- rock-salt LiI: vdW-DF-cx (remark: without LO-TO splitting) top zone-centre optical mode 167 cm⁻¹; vs experimental value: LiI (Fm-3m): highest zone-centre phonon = 144 cm⁻¹ (film, far-infrared transmission)